Simulation summary

formula & space group & expt. & functional & theoretical energy band gap [eV] \\
\hline
SrSbF$_{5}$ & Pbcm, #57 & - & HSE06 & 6.17 \\
RbScHBP$_{2}$O$_{9}$ & P$\bar{1}$, #2 & - & HSE06 & 7.07 \\
Ga4Sn3O12 & P-1 & - & HSE06 & 3.47 \\
Na$_{3}$LaO$_{3}$ & Pm$\bar{3}$m, #221 & - & G0W0 with spin-orbit coupling & 2.63 \\
FeTaTe$_{3}$ & P2$_{1}$/m, #11 & - & HSE06 & 0.28 \\
corundum-type In$_{2}$S$_{3}$ & - & In2S3 (β, I41/amd): band gap = 2.0 eV & r²SCAN & 1.01 \\
Pb$_{4}$Se$_{3}$S & P4/mmm, #123 & - & HSE06 & 0.68 \\
SbSiTe₃ & R-3 & band gap = 0.6 eV (powder, optical absorption edge) & HSE06 & 0.92 \\